cubic Laves phase NaAu2, (001) biaxial strain, ε = -0.5% by DFT-PBE (remark: without LO-TO splitting) -> highest phonon wavenumber at q = 0 (without LO–TO splitting) 192 cm⁻¹
monoclinic In4SiO8 in C2/m, monoclinic by MACE-MPA-0 (machine-learned potential) (remark: without LO-TO splitting) -> highest phonon wavenumber at q = 0 (without LO–TO splitting) 847 cm⁻¹
WSeTe in P-6m2, -1% biaxial strain in the (0001) plane by rev-vdW-DF2 (remark: without LO-TO splitting) -> highest phonon wavenumber at q = 0 (without LO–TO splitting) 290 cm⁻¹
tetragonal Na3Cl2Br in I4/mmm, tetragonal, (110) biaxial strain, ε = +3% by SevenNet-0 (machine-learned potential) (remark: without LO-TO splitting) -> highest phonon wavenumber at q = 0 (without LO–TO splitting) 183 cm⁻¹
rhombohedral MgZn5O6 in R3, rhombohedral by SevenNet-l3i5+D3(BJ) (machine-learned potential) (remark: without LO-TO splitting) -> highest phonon wavenumber at q = 0 (without LO–TO splitting) 533 cm⁻¹
L12 SnPt3 in Pm-3m by PET-OMat-S (machine-learned potential) (remark: without LO-TO splitting) -> highest phonon wavenumber at q = 0 (without LO–TO splitting) 166 cm⁻¹
hexagonal Na6SbBi in P-6m2, hexagonal, uniaxial strain ∥ [1-100]: +0.5% by PET-MAD-S 1.6 (machine-learned potential) (remark: without LO-TO splitting) -> highest phonon wavenumber at q = 0 (without LO–TO splitting) 199 cm⁻¹
hexagonal MoSSe in P-6m2, hexagonal, P = 3 GPa by DFT (LDA) (remark: without LO-TO splitting) -> highest phonon wavenumber at q = 0 (without LO–TO splitting) 468 cm⁻¹ [measured: MoSSe (Janus 2H-type monolayer, P3m1): highest zone-centre phonon 444 cm⁻¹ (monolayer, 10 K, Raman)]
trigonal HfSSe in P3m1, trigonal by PBE+D3(BJ) (remark: without LO-TO splitting) -> highest phonon wavenumber at q = 0 (without LO–TO splitting) 305 cm⁻¹
MnCoB in Pnma by PET-OMat-S (machine-learned potential) (remark: not the ground state; without LO-TO splitting) -> highest phonon wavenumber at q = 0 (without LO–TO splitting) 588 cm⁻¹
TiSiC2 in R3m, +0.75% biaxial strain in the (0001) plane by DFT-PBEsol (remark: without LO-TO splitting) -> highest phonon wavenumber at q = 0 (without LO–TO splitting) 747 cm⁻¹
orthorhombic CsKCl2 in Cmcm, orthorhombic by PET-OMat-S (machine-learned potential) (remark: without LO-TO splitting) -> highest phonon wavenumber at q = 0 (without LO–TO splitting) 168 cm⁻¹
trigonal Hf3W3CN5 in P3m1, trigonal by PET-OMat-S (machine-learned potential) (remark: without LO-TO splitting) -> highest phonon wavenumber at q = 0 (without LO–TO splitting) 710 cm⁻¹
trigonal AuNiPdSn in P3m1, trigonal by SevenNet-l3i5 (machine-learned potential) (remark: without LO-TO splitting) -> highest phonon wavenumber at q = 0 (without LO–TO splitting) 233 cm⁻¹
cubic rhenium trioxide, uniaxial strain ∥ [001]: +1% by DFT-PBE (remark: without LO-TO splitting) -> highest phonon wavenumber at q = 0 (without LO–TO splitting) 701 cm⁻¹
orthorhombic Li2GeO3 (lithium metagermanate) in Cmc21, orthorhombic, (010) biaxial strain, ε = -0.5% by PET-OMat-S+D3(BJ) (machine-learned potential) (remark: without LO-TO splitting) -> highest phonon wavenumber at q = 0 (without LO–TO splitting) 778 cm⁻¹
rhombohedral KBiO3 (potassium bismuthate) in R-3c, rhombohedral by PBE+D3(BJ) (remark: without LO-TO splitting) -> highest phonon wavenumber at q = 0 (without LO–TO splitting) 587 cm⁻¹
monoclinic Ge2Bi2Te5 in Cm, monoclinic by PET-OMat-S (machine-learned potential) (remark: without LO-TO splitting) -> highest phonon wavenumber at q = 0 (without LO–TO splitting) 167 cm⁻¹
VS2, sheet, +0.75% uniaxial strain in its plane, at right angles to a shortest lattice vector by DFT-PBEsol (remark: without LO-TO splitting) -> highest phonon wavenumber at q = 0 (without LO–TO splitting) 451 cm⁻¹
trigonal In2AlAsSb2 in P3m1, trigonal, (0001) biaxial strain, ε = +1% by DFT-r2SCAN (remark: without LO-TO splitting) -> highest phonon wavenumber at q = 0 (without LO–TO splitting) 316 cm⁻¹
rhombohedral KNbO3 in R3m, -1% uniaxial strain along [0001] by DFT-PBE (remark: without LO-TO splitting) -> highest phonon wavenumber at q = 0 (without LO–TO splitting) 577 cm⁻¹ [measured: unstrained KNbO3 (R3m): highest zone-centre phonon 600 cm⁻¹ (A1(TO) frequency)]
cubic MnFe3 in Pm-3m, cubic by MEAM (force field) (remark: without LO-TO splitting) -> highest phonon wavenumber at q = 0 (without LO–TO splitting) 218 cm⁻¹
CdZnS2 in P3m1 by DFT (LDA) (remark: without LO-TO splitting) -> highest phonon wavenumber at q = 0 (without LO–TO splitting) 336 cm⁻¹
hexagonal LiAg2CuSe2 in P-6m2, hexagonal by PET-OMAD-S (machine-learned potential) (remark: without LO-TO splitting) -> highest phonon wavenumber at q = 0 (without LO–TO splitting) 352 cm⁻¹
cubic Mg2SiO4 (magnesium orthosilicate) in Fd-3m, cubic, applied [001]–[110] shear of +3.6% by rigid-ion Morse (force field) (remark: without LO-TO splitting) -> highest phonon wavenumber at q = 0 (without LO–TO splitting) 883 cm⁻¹ [measured: unstrained Mg2SiO4 (Fd-3m): highest zone-centre phonon 834 cm⁻¹ (Raman)]
rock-salt TiN in Fm-3m, +0.75% biaxial strain in the (001) plane by PET-OMAD-S (machine-learned potential) (remark: without LO-TO splitting) -> highest phonon wavenumber at q = 0 (without LO–TO splitting) 542 cm⁻¹
double perovskite Ba2CaTeO6, P = 3 GPa by DFT-PBE (remark: without LO-TO splitting) -> highest phonon wavenumber at q = 0 (without LO–TO splitting) 726 cm⁻¹ [measured: Ba2CaTeO6 (Fm-3m) at ambient pressure: highest zone-centre phonon 748 cm⁻¹ (powder, Raman)]
SnS2 (tin disulfide), sheet, biaxial strain ε_∥ = +3% by PBEsol+D3(BJ) (remark: without LO-TO splitting) -> highest phonon wavenumber at q = 0 (without LO–TO splitting) 345 cm⁻¹
cubic AlN (aluminum nitride) in F-43m, cubic by PBE+D3(BJ)+SOC (remark: without LO-TO splitting) -> highest phonon wavenumber at q = 0 (without LO–TO splitting) 665 cm⁻¹ [measured: AlN (F-43m): highest zone-centre phonon 646 cm⁻¹ (film, infrared spectroscopic ellipsometry)]
tetragonal EuPdRuAs2 in P4/nmm, tetragonal by MACE-MPA-0 (machine-learned potential) (remark: without LO-TO splitting) -> highest phonon wavenumber at q = 0 (without LO–TO splitting) 223 cm⁻¹
trigonal PtS2 (platinum disulfide) in P-3m1, trigonal, (0001) biaxial strain, ε = +2% by GFN1-xTB (tight binding) (remark: without LO-TO splitting) -> highest phonon wavenumber at q = 0 (without LO–TO splitting) 276 cm⁻¹ [measured: PtS2 (P-3m1): highest zone-centre phonon 343 cm⁻¹ (film, Raman)]
NaCl-type barium selenide, P = 0.5 GPa by DFT-PBEsol (remark: without LO-TO splitting) -> highest phonon wavenumber at q = 0 (without LO–TO splitting) 112 cm⁻¹ [measured: BaSe (Fm-3m) at ambient pressure: highest zone-centre phonon 100 cm⁻¹ (infrared reflection TO mode)]